Calculated properties

* CsLiTeBr4Cl2 [C2]: TASK (remark: doubtful) harmonic average of the effective mass of holes over crystal directions 6.223 mₑ
* monoclinic Cs2Ge2BrCl5 [Cm, monoclinic]: DFT (PBEsol) harmonic average of the effective mass of holes over crystal directions 0.800 mₑ
* tetragonal MgBa2S2BrCl [I4mm, tetragonal]: r2SCAN meta-GGA harmonic average of the effective mass of holes over crystal directions 0.821 mₑ, highest phonon frequency at q = 0 for the cell used in the calculation 363.4 cm⁻¹, ΔE_mix vs. I4/mmm Ba2MgS2Br2 and I4/mmm Ba2MgS2Cl2 1.444 meV atom⁻¹
* monoclinic BiInS3 [C2/m, monoclinic]: HSE06+D3(BJ) (remark: doubtful) harmonic average of the effective mass of holes over crystal directions 0.787 mₑ
* trigonal ordered AlAs0.25Sb0.75 [P3m1, trigonal]: LMBJ harmonic average of the effective mass of holes over crystal directions 0.276 mₑ
* rhombohedral BiSc2AsO6 [R3m, rhombohedral]: DFT (PBEsol) harmonic average of the effective mass of holes over crystal directions 1.768 mₑ, Voigt–Reuss–Hill shear modulus 31.83 GPa, Young's modulus (Voigt–Reuss–Hill average) 85.36 GPa, elastic stiffness c11 175.3 GPa, elastic stiffness c12 99.00 GPa
* rhombohedral Al7P4Sb3 [R3, rhombohedral]: DFT (PBEsol) harmonic average of the effective mass of holes over crystal directions 0.303 mₑ, Voigt–Reuss–Hill shear modulus 37.25 GPa, Young's modulus (Voigt–Reuss–Hill average) 94.95 GPa, elastic stiffness c11 126.3 GPa, elastic stiffness c12 45.37 GPa, elastic stiffness c13 38.13 GPa
* rhombohedral InYS2 [R-3m, rhombohedral]: DFT (PBEsol) harmonic average of the effective mass of holes over crystal directions 0.270 mₑ, Voigt–Reuss–Hill shear modulus 27.61 GPa, Young's modulus (Voigt–Reuss–Hill average) 69.54 GPa, elastic stiffness c11 86.19 GPa, elastic stiffness c12 23.15 GPa
* AgAlSeS [Cc]: DFT (PBEsol) harmonic average of the effective mass of holes over crystal directions 0.447 mₑ, Voigt–Reuss–Hill shear modulus 19.47 GPa, Young's modulus (Voigt–Reuss–Hill average) 53.13 GPa, highest phonon frequency at q = 0 for the cell used in the calculation 425.7 cm⁻¹, Poisson's ratio νH in the Hill approximation 0.365, aggregate compressional wave velocity VP 4.464 km s⁻¹
* rhombohedral SnGeSSe [R3m, rhombohedral]: r²SCAN+rVV10 (remark: doubtful) harmonic average of the effective mass of holes over crystal directions 0.314 mₑ
* rhombohedral Mg4CdS2Se3 [R3m, rhombohedral]: r2SCAN meta-GGA harmonic average of the effective mass of holes over crystal directions 0.647 mₑ
* K2Mg2SbBi [P4mm]: DFT (PBEsol) (remark: doubtful) harmonic average of the effective mass of holes over crystal directions 0.479 mₑ
* YAlO3 [R-3]: r²SCAN+D3(BJ)-ATM harmonic average of the effective mass of holes over crystal directions 1.692 mₑ
* cubic AgCaSb [F-43m, cubic]: r2SCAN meta-GGA harmonic average of the effective mass of holes over crystal directions 0.087 mₑ; vs lab value: AgCaSb (Pnma): hole mass = 0.5 m_e (polycrystal, 323 K, Seebeck and Hall data)
* Al5PAs3Sb [Imm2]: SCAN+rVV10 (remark: doubtful) harmonic average of the effective mass of holes over crystal directions 0.290 mₑ
* trigonal AlHgSI [P3m1, trigonal]: r2SCAN meta-GGA harmonic average of the effective mass of holes over crystal directions 0.598 mₑ
* triclinic In2HgMgF10 [P-1, triclinic]: r2SCAN meta-GGA (remark: doubtful) harmonic average of the effective mass of holes over crystal directions 5.472 mₑ
* monoclinic CaGeI4 [C2/m, monoclinic]: r2SCAN meta-GGA (remark: doubtful) harmonic average of the effective mass of holes over crystal directions 0.978 mₑ
* NaLiCu2Br4 [I222]: DFT (PBEsol) (remark: doubtful: it relaxed to a cell whose proportions differ from the given one's by over 8%) harmonic average of the effective mass of holes over crystal directions 0.954 mₑ, Voigt–Reuss–Hill shear modulus 3.50 GPa, Young's modulus (Voigt–Reuss–Hill average) 9.67 GPa, Poisson's ratio νH in the Hill approximation 0.382, aggregate compressional wave velocity VP 2.134 km s⁻¹
* tetragonal Nb2BaO6 [P4/mmm, tetragonal]: TM (remark: doubtful) harmonic average of the effective mass of holes over crystal directions 1.401 mₑ
* Sc2InGa3N6 [P-3m1]: DFT (PBEsol) harmonic average of the effective mass of holes over crystal directions 0.719 mₑ, Voigt–Reuss–Hill shear modulus 105.2 GPa, Young's modulus (Voigt–Reuss–Hill average) 270.8 GPa, elastic stiffness c11 400.4 GPa, elastic stiffness c12 140.8 GPa
* orthorhombic Cu2Rb2TeSe [Amm2, orthorhombic]: TASK (remark: doubtful) harmonic average of the effective mass of holes over crystal directions 0.632 mₑ
* tetragonal In2CS [P-4m2, tetragonal]: DFT (PBEsol) harmonic average of the effective mass of holes over crystal directions 0.138 mₑ, Voigt–Reuss–Hill shear modulus 37.01 GPa, Young's modulus (Voigt–Reuss–Hill average) 97.04 GPa, elastic stiffness c11 157.7 GPa, elastic stiffness c12 31.45 GPa
* cubic AlBaNaH6 [F-43m, cubic]: DFT-LDA harmonic average of the effective mass of holes over crystal directions 0.647 mₑ